When Hg₃AsS₄Br (space group P6₃mc) (at the r2SCAN geometry) is calculated with PBE0, the calculated E_g^dir is 3.27 eV.

We ran LAK on Tl₂CdSnSe₄ (space group I-42m) (geometry: r2SCAN-rVV10) and found that its calculated E_g^dir is 1.28 eV. Experiment gives Tl2CdSnSe4 (I-42m) a band gap of 1.32 eV (300 K, optical absorption).

When enargite-type Cu₃PS₄ (at the r2SCAN geometry) is calculated with TASK, the calculated E_g^dir is 1.89 eV.

We ran PBE+D3 on BiCu₃O₂(SeO₃)₂Cl francisite and found that its calculated E_g^dir is 0.70 eV.

When zinc-blende InAs (space group F-43m) (on the r2SCAN+rVV10 structure) is calculated with r2SCANh, the calculated E_g^dir is 0.55 eV. As measured, it has a band gap of 0.36 eV (cubic, 300 K).

We ran G0W0 from r2SCAN on cubic Mg₂Si (at the r2SCAN geometry) and found that its calculated E_g^dir is 2.68 eV. In the lab, it shows a smallest direct gap of 2.27 eV (antifluorite, E0 transition at k = 0, tentative assignment, electroreflectance).

When MgCr2O4 (space group Fd-3m) is calculated with PBE0, the calculated E_g^dir is 5.54 eV. In the lab, MgCr2O4 (Fd-3m) shows an optical gap of 1.95 eV (nanostructure, diffuse reflectance).

We ran an optimally tuned hybrid with spin-orbit coupling on Ba₂ZnV₂O₈ (space group P2₁/c) (at the r2SCAN geometry) and found that its calculated E_g^dir is 5.97 eV.

When 3R-AgInO₂ (at the r2SCAN geometry) is calculated with G0W0 from HSE06, the calculated E_g^dir is 3.21 eV. Experiment gives AgInO2 (R-3m) a smallest direct gap of 3.0 eV (3-layer polytype, powder, diffuse reflectance).

When Sr₂SnSe₅ (space group P2₁2₁2) is calculated with HSE, the calculated E_g^dir is 1.92 eV.

We ran r2SCAN+D3 on cubic BaSnO3 (space group Pm-3m) and found that its calculated E_g^dir is 2.15 eV. In the lab, it shows a smallest direct gap of 3.1 eV (cubic perovskite, single crystal, optical transmission).

When InAlP₂ (space group I-42d) (at the r2SCAN geometry) is calculated with PBE0, the calculated E_g^dir is 3.01 eV. Measurements on Al0.5In0.5P (alloy, F-43m) find a smallest direct gap of 2.69 eV (film, 5 K).

We ran revPBE on rock salt TbN (remark: 4f levels left out) and found that its calculated E_g^dir is 0.40 eV.

We ran B3LYP on Ba₆BiB₃S₁₂ (space group P2₁/c) (remark: it relaxed far from the starting structure) and found that its calculated E_g^dir is 3.90 eV.

We ran optB86b-vdW on Ga4SnS7 (space group Pc) and found that its calculated E_g^dir is 2.47 eV. Measurements on it find a band gap of 3.1 eV (monoclinic).

We ran HSE on pyrite-type PtSb₂ and found that its calculated E_g^dir is 0.34 eV. As measured, it has a smallest direct gap of 0.4 eV.